First-principles data

[DFT (r2SCAN)] Al3PAs2 (11-20) surface (P3m1, No. 156), 4.0 Å film: calculated min. direct gap = 2.577 eV
[hybrid DFT (HSE06)] WZ AlAs: calculated min. direct gap = 2.546 eV [experimental value: AlAs (zincblende, F-43m): smallest direct gap = 3.14 eV (300 K, transmission)]
[hybrid DFT (HSE06)] B2AsSb (11-20) surface (R3m, No. 160), 7.1 Å film: calculated min. direct gap = 1.570 eV
[DFT (PBEsol)] InGaAsSb (P3m1), (11-20) surface, 10.7 Å film: calculated min. direct gap = 0.768 eV
[hybrid DFT (HSE06)] 3R-MoSe2, two-dimensional structure, 2 layers (remark: doubtful: the step to a band edge, which was taken from another method's bands, may not hold here): calculated min. direct gap = 2.051 eV [experimental value: bulk MoSe2 (P63/mmc): smallest direct gap = 1.57 eV (300 K, A exciton transition energy, exciton binding not added)]
[HSE06@PBE] ZrGeO4 (100) surface (C2/m, No. 12), 16.9 Å film: calculated min. direct gap = 5.463 eV
[optB88-vdW] CdI2-type SnSe2: calculated min. direct gap = 0.634 eV [experimental value: smallest direct gap = 1.62 eV (optical measurement)]
[hybrid DFT (HSE06)] t-ZrO2: calculated min. direct gap = 5.774 eV [experimental value: ZrO2 (tetragonal, P42/nmc): smallest direct gap = 5.87 eV (film, nanostructure, 5 nm layers in Al2O3 nanolaminate, Al2O3 absorption subtracted, optical transmission and reflection)]
[hybrid DFT (HSE06)] delafossite LaCuO2 (R-3m), (11-20) surface, 5.8 Å film: calculated min. direct gap = 3.121 eV
[hybrid DFT (HSE06)] Pb2SnSeTe2 (10-10) surface (P-3m1, No. 164), 7.8 Å film: calculated min. direct gap = 1.206 eV
[HSE06@PBE] MgGeN2 (11-20) surface (P3m1, No. 156), 4.8 Å film: calculated min. direct gap = 2.020 eV [experimental value: MgGeN2 (Pna21): band gap = 4.28 eV (film, optical transmittance)]
[hybrid DFT (HSE06)] Li-Bi compound Li3Bi (P63/mmc, No. 194), (0001) facet, 16.9 Å film: calculated min. direct gap = 1.411 eV
[DFT (r2SCAN)] Cd2SeTe (100) surface (Pmn21, No. 31), 6.7 Å film: calculated min. direct gap = 2.139 eV
[PBE+D3(BJ)] BiSbSe2Te (R3m), sheet, 1 layer: calculated min. direct gap = 1.075 eV [experimental value: bulk BiSbSe2Te (alloy, R-3m): band gap = 0.16 eV (300 K, onset of infrared transmittance)]
[hybrid DFT (HSE06)] GeSc2Te4 (I-4m2, No. 119): calculated min. direct gap = 0.717 eV
[DFT (PBE)] aluminum oxide Al2O3 (R3m, No. 160): calculated min. direct gap = 4.321 eV [experimental value: Al2O3 (α, R-3c): band gap = 8.7 eV (single crystal)]
[HSE06@PBE] zinc-blende AlP (F-43m), (110) surface, 7.7 Å film: calculated min. direct gap = 2.553 eV [experimental value: bulk AlP (F-43m): smallest direct gap = 3.62 eV (experimental value from Madelung's handbook)]
[DFT (PBEsol)] delafossite AgAlO2 (R-3m), (11-20) surface, 4.3 Å film: calculated min. direct gap = 1.499 eV
[HSE06@PBE] hafnium oxide HfO2 (P42/nmc, No. 137), (100) facet, 8.9 Å film: calculated min. direct gap = 4.947 eV [experimental value: bulk HfO2 (monoclinic, P21/c): smallest direct gap = 5.61 eV (powder, 300 K, diffuse reflectance)]
[DFT (LDA)] SnGeBi4Te8 (P-1), sheet, 1 layer: calculated min. direct gap = 0.932 eV
[HSE06@PBE] β-Ga2O3 (C2/m), (100) surface, 5.9 Å film: calculated min. direct gap = 4.160 eV [experimental value: bulk Ga2O3 (β, C2/m): smallest direct gap = 4.9 eV (ARPES)]
[SCAN] Ga2TeSe (P63mc, No. 186): calculated min. direct gap = 0.825 eV [experimental value: GaTe0.5Se0.5 (alloy, monoclinic, C2/m): band gap = 1.8 eV (nanostructure, photoluminescence)]
[HSE06@PBE] InGaS2 (R3m), sheet, 4 layers: calculated min. direct gap = 1.691 eV
[DFT (PBE)] Rb6PAs (P-6m2), (11-20) surface, 12.2 Å film (remark: doubtful: the gap is so narrow that the bands may be crossed or inverted): calculated min. direct gap = 0.124 eV
[DFT (PBEsol)] zincblende HgSe (110) surface (F-43m, No. 216), 17.4 Å film (remark: doubtful: the gap is so narrow that the bands may be crossed or inverted): calculated min. direct gap = 0.056 eV [experimental value: bulk HgSe (F-43m): band gap = 0.0 eV (zero-gap material)]
[PBE0@PBE] monoclinic GeP (C2/m, No. 12): calculated min. direct gap = 1.776 eV [experimental value: band gap = 0.9 eV]
[PBE0@PBE] magnesium zinc oxide Mg5ZnO6 (C2/m, No. 12), (100) facet, 19.0 Å film: calculated min. direct gap = 5.842 eV
[DFT (PBEsol)] 4H-Ge (0001) surface (P63/mmc, No. 194), 13.3 Å film, hydrogen-capped: calculated min. direct gap = 0.211 eV
[HSE06@PBE] alpha-cristobalite SiO2 (P41212): calculated min. direct gap = 7.432 eV [experimental value: SiO2 (P42/mnm): optical gap = 8.75 eV (single crystal, 290 K, optical absorption threshold)]
[DFT (PBEsol)] GeSiO4 (Cmmm), (010) surface, 12.3 Å film: calculated min. direct gap = 2.341 eV
[DFT (PBE)] cesium sodium fluoride CsNaF2 (R-3m, No. 166), (11-20) facet, 5.7 Å film: calculated min. direct gap = 4.021 eV
[hybrid DFT (HSE06)] titanium oxide TiO2 (P6222, No. 180): calculated min. direct gap = 5.093 eV [experimental value: TiO2 (anatase, I41/amd): smallest direct gap = 3.5 eV]